cubic BTO (space group Pm-3m, #221), under biaxial strain of +3% in the (001) plane, other dimensions fixed by PBEsol+U -> strain energy 26.51 meV per atom, mean biaxial stress (tension positive) 10.54 GPa
rhombohedral magnesium germanium nitride (space group R-3m, #166) by HSE06@PBE -> computed smallest direct gap 4.109 eV; vs expt.: MgGeN2 (Pna21): band gap = 4.28 eV (film, optical transmittance)
trigonal Ru2RhPt (space group P3m1, #156), -3.6% [1-100] uniaxial strain by DFT (PBEsol) -> lattice parameter a 2.640 Å, lattice parameter c 17.61 Å, mass per unit volume 15.26 g/cc, average nearest-neighbor distance 2.614 Å, shortest center-to-vertex distance in the Ru coordination polyhedron 2.580 Å, largest Ru–ligand distance in the first coordination shell 2.747 Å
monoclinic zirconium disulfide (space group P21/c, #14), +1.2% biaxial strain parallel to (001) by GFN1-xTB (tight binding) (remark: doubtful) -> me* 2.93 m₀
rhombohedral InAlO3 (space group R32, #155) by DFT (PBEsol) (remark: doubtful) -> directional harmonic mean hole mass ⟨1/mh*⟩⁻¹ 1.737 m₀
rhombohedral AuGaSTe (space group R3m, #160) by AM05 -> DOS within ~0.2 eV of EF 0.135 states/eV per atom
cubic perovskite cesium tin iodide by DFT (PBEsol) -> VRH shear modulus G 8.35 GPa, Young's modulus (Voigt–Reuss–Hill average) 21.74 GPa, C11 45.37 GPa, C12 4.74 GPa, C44 4.15 GPa, isotropic Poisson ratio (VRH) 0.302
Ga2SeS, sheet by HSE06@PBE -> computed Eg 2.9 eV
cubic GaMn (space group Pm-3m, #221) by DFT (PBE) (remark: not the ground state) -> maximum atom-resolved spin moment 3.087 μB
tetragonal MnCuCo2Pt2Ni2 (space group P4/mmm, #123) by MACE-MPA-0 (machine-learned potential) -> bulk modulus K 183 GPa
cubic LAO (space group Pm-3m, #221), under biaxial strain of +3% in the (110) plane, other dimensions fixed by HSE06@PBE -> computed Eg 4.9 eV; vs expt.: unstrained LaAlO3 (perovskite): band gap = 5.6 eV (d-state bandgap)
tetragonal Cs2HgSe (space group P4/mmm, #123), P4/mmm configuration, 33% heteroatomic pairs by MACE-MPA-0 (machine-learned potential) -> energy relative to the Fm-3m ordering 74.10 meV per atom
rhombohedral KTO (space group R-3, #148) by DFT-LDA -> computed smallest direct gap 4.574 eV; vs expt.: KTaO3 (Pm-3m): smallest direct gap = 4.15 eV (295 K, spectroscopic ellipsometry)
orthorhombic Ba2TiSnO6 (space group Pmm2, #25) by DFT (r2SCAN) (remark: doubtful) -> directional harmonic mean hole mass ⟨1/mh*⟩⁻¹ 1.159 m₀
orthorhombic strontium hafnate (space group Cmcm, #63), +0.5% [100] uniaxial strain by DFT (PBE) -> largest O–ligand distance in the first coordination shell 2.099 Å, mean ε_trans -0.091 %
rhombohedral ordered GaP0.5Sb0.5 (space group R3m, #160), under biaxial strain of -3% in the (0001) plane, other dimensions fixed by DFT (PBEsol) -> DOS within ~0.2 eV of EF 0.053 states/eV per atom, strain energy 23.35 meV per atom, mean biaxial stress (tension positive) -5.344 GPa
tetragonal CaCd2 (space group I4/mmm, #139) by DFT (PBEsol) -> DOS within ~0.2 eV of EF 0.421 states/eV per atom
cubic CsKAgScCl6 (space group F-43m, #216) by PET-OMAD-S (machine-learned potential) -> V/N 27 Å3/atom
monoclinic zinc metavanadate (space group C2/m, #12), +1.6% biaxial strain parallel to (100) by SevenNet-0 (machine-learned potential) -> strain energy 3.819 meV per atom, mean biaxial stress (tension positive) 2.830 GPa
ordered Hf0.5Zr0.5S2, freestanding sheet by HSE06@PBE -> computed smallest direct gap 2.080 eV
tetragonal Au2CdSiSe4 (space group I-4, #82) by DFT (PBEsol) -> V/N 25 Å3/atom
monoclinic Sn2Ge3SiN8 (space group Cm, #8), +1% biaxial strain parallel to (001) by DFT (PBEsol) (remark: without LO-TO splitting) -> maximum zone-center phonon frequency (no LO-TO splitting) 843 1/cm
Pd (space group Fm-3m) by RPBE -> V/N 16 Å3/atom; vs expt.: volume = 14.71 Å³/atom (diffraction)
tetragonal YSc2InN4 (space group P4mm, #99), under an applied pressure of 5 GPa by DFT (PBE) -> directional harmonic mean hole mass ⟨1/mh*⟩⁻¹ 0.392 m₀